DFT results

## orthorhombic Ca5ZnO6 [Amm2]
DFT (PBE) results
calculated bandgap: 2.20 eV

## orthorhombic Ti2Nb2CN3 [Pmmm], (100) biaxial strain, ε = +2%
revTPSS results
calculated bandgap: 0.00 eV

## gallium(III) phosphide
PBE0@PBE results
calculated bandgap: 2.90 eV
lab value: band gap 2.2 eV

## tetragonal ordered In0.5Al0.5P [P-4m2], (001) biaxial strain, ε = -1%
B3PW91 results
calculated bandgap: 2.76 eV
lab value: In0.5Al0.5P (alloy, F-43m): smallest direct gap 2.69 eV (film, 5 K)

## tetragonal titania [P4_2/nmc], in the ZrO2 lattice
r2SCAN0 results
calculated bandgap: 4.13 eV
lab value: unstrained TiO2 (anatase, I41/amd): band gap 3.2 eV (bulk)

## orthorhombic In2AlN3 [Cmc2_1], -3% strain along [010], no Poisson relaxation
RPBE results
calculated bandgap: 0.94 eV

## rhombohedral VWCP [R3m]
r2SCAN+rVV10 results
calculated bandgap: 0.00 eV

## rhombohedral GaBAs2 [R3m], in the GaBP2 lattice
DFT (PBEsol) results
calculated bandgap: 0.00 eV

## cubic Sr2CoWS6 [Fm-3m]
DFT (PBE) results
calculated bandgap: 0.00 eV

## MgCu2-type BaPd2, in the BaRh2 lattice
DFT (PBE) results
calculated bandgap: 0.00 eV

## hexagonal Ca5As3H [P6_3/mcm], (0001) biaxial strain, ε = -1%
B3LYP results
calculated bandgap: 1.57 eV

## orthorhombic ordered Cs0.75Rb0.25Cl [Cmmm], uniaxial strain ε = +2% along [010]
HSE06@PBE results
calculated bandgap: 6.15 eV

## tetragonal Cu2HgSiS4 [I-4], in the Cu2HgSiSe4 lattice
hybrid DFT (HSE06) results
remark: doubtful: the step to a band edge, which was taken from another method's bands, may not hold here
calculated bandgap: 1.33 eV

## HfV2N3 [P-3m1]
DFT (PBEsol) results
calculated bandgap: 0.00 eV

## tetragonal LuBa2Cu3O6 [P4/mmm]
SCAN results
calculated bandgap: 0.00 eV

## KLaTi2O6 [Cm]
mBJ results
calculated bandgap: 3.02 eV

## monoclinic ordered Hf0.5Zr0.25Ti0.25N [P2/m], (100) biaxial strain, ε = +2%
DFT (PBEsol) results
calculated bandgap: 0.00 eV

## trigonal GST-147
HSE06@PBE results
remark: doubtful: the step to a band edge, which was taken from another method's bands, may not hold here
calculated bandgap: 0.24 eV
lab value: GeSb4Te7 (amorphous): optical gap 0.5 eV (film, optical transmission)

## rhombohedral VInO3 [R3c]
DFT (PBE) results
calculated bandgap: 0.00 eV

## rhombohedral zinc tin nitride [R3m]
DFT (r2SCAN) results
calculated bandgap: 0.00 eV

## hexagonal rubidium bromide [P6_3/mmc]
DFT (r2SCAN) results
calculated bandgap: 4.59 eV
lab value: RbBr (rocksalt, Fm-3m): band gap 7.4 eV

## Bi2FeAlSe6 [R3]
BLYP results
calculated bandgap: 0.00 eV

## orthorhombic ordered Cd0.25Mg0.25Zn0.5Te [Pmm2], uniaxial strain ε = +4.5% along [010]
PW91 results
calculated bandgap: 0.93 eV

## trigonal ordered InP0.5As0.5 [P3m1]
DFT (r2SCAN) results
calculated bandgap: 0.53 eV